DFT results

| Compound | Symmetry | System | Theory | Remark | Result | measured |
|---|---|---|---|---|---|---|
| Te1 Zn1 | - | +1% biaxial strain parallel to (111), zero out-of-plane strain | PBE | - | computed minimum direct band gap 1.250 eV | unstrained Te1 Zn1 (F-43m): band gap 2.39 eV (2 K) |
| C1 Mg1 N2 | R-3m, no. 166 | - | MACE-MPA-0 (machine-learned potential) | - | mean atomic volume 11.5 A^3/atom | - |
| Cd3 Se2 Te1 | P-3m1, no. 164 | - | LDA | - | density of electronic states g(E) within roughly 0.2 eV on either side of the Fermi level 0.275 states/eV per atom | - |
| ScInN2 | P-4m2 | - | PET-MAD-S 1.6 (machine-learned potential) | - | lowest q = 0 optical phonon frequency ν_opt (minus sign if imaginary) 166.5 cm-1; mean phonon thermal conductivity κph at a temperature of 300 K 62.85 W/(m K); phonon thermal conductivity perpendicular to the c-axis at 300 K 71.55 W/(m K); lattice thermal conductivity κL along c at 300 K 45.47 W/(m K); κl,avg (300 K, no isotope scattering) 63.19 W/(m K) | - |
| Ag1 N1 Zn1 | F-43m, no. 216 | - | r²SCAN+rVV10 | - | density of electronic states g(E) within roughly 0.2 eV on either side of the Fermi level 0.163 states/eV per atom; average vF 2.614 10⁵ m/s | - |
| epsilon-Ti2N | P42/mnm | +2.4% uniaxial strain along [110], other dimensions held | GFN1-xTB (tight binding) | - | strain energy per atom 5.043 meV per atom; σ_uniaxial (tensile > 0) 4.978 GPa | - |
| B1 In1 P2 | R3m, no. 160 | - | r2SCAN | doubtful: it includes the strain energy of another functional's geometry | formation energy from the elements 0.07 eV atom⁻¹ | - |
| As1 Ga1 | - | (001) plane strained biaxially by -1.2% | r2SCAN | - | computed minimum direct band gap 1.025 eV | unstrained As1 Ga1 (F-43m): band gap 1.43 eV (bulk) |